Mg3PbSe4 (P-43m) / PBE0@PBE / calculated energy band gap: 2.74 eV
antifluorite Li2S / GW (G₀W₀@PBE) / calculated energy band gap: 5.00 eV
hexagonal Li3Sb (P63/mmc) / PBE+D3(BJ) / calculated energy band gap: 0.36 eV [measured: band gap 1.0 eV (hexagonal, n-type photocathode)]
ordered BeTe0.5Se0.5 (P-4m2) / r²SCAN / calculated energy band gap: 2.28 eV
FK (Fm-3m) / PBE0@PBE / calculated energy band gap: 9.25 eV [measured: band gap 10.8 eV (rock salt, mostly low-temperature values)]
CaMg2Sb2 (P-3m1), -1% equibiaxial strain in (0001) / PBE0@PBE / calculated energy band gap: 2.12 eV
B1 IK / GW (G₀W₀@PBE) / calculated energy band gap: 6.08 eV [measured: band gap 6.3 eV (direct)]
zinc-blende ZnSe (F-43m), at 1 GPa / HSE06@PBE / calculated energy band gap: 2.44 eV [measured: ZnSe (sphalerite, F-43m) at ambient pressure: band gap 2.58 eV (at Γ)]
hexagonal diamond Si, under +2.25% shear between [1-100] and [11-20] / GW (G₀W₀@PBE) / calculated energy band gap: 0.64 eV [measured: unstrained Si (4-layer polytype, P63/mmc): band gap 1.2 eV (optical transmission)]
Mo2NbW (Cmmm) / GGA-PBE / calculated energy band gap: 0.00 eV
rock-salt OSr, at 9 GPa / GW (G₀W₀@PBE) / calculated energy band gap: 4.85 eV [measured: OSr (NaCl type, Fm-3m) at ambient pressure: band gap 6.0 eV (approximate)]
beta-SrCN2 (R-3m), +1.6% biaxial strain in the (0001) plane / GGA-PBEsol / calculated energy band gap: 3.03 eV
As2Cd (I4122), at 1 GPa / GGA-PBE / calculated energy band gap: 0.19 eV [measured: As2Cd (I4122) at ambient pressure: band gap 1.0 eV (approximate value, crystalline)]
GeC (R-3m) / HSE06@PBE / calculated energy band gap: 1.14 eV
ordered ScSe0.5S0.5 (P4/mmm) / WC / calculated energy band gap: 0.00 eV
AsB2N (P-4m2) / HSE / calculated energy band gap: 0.63 eV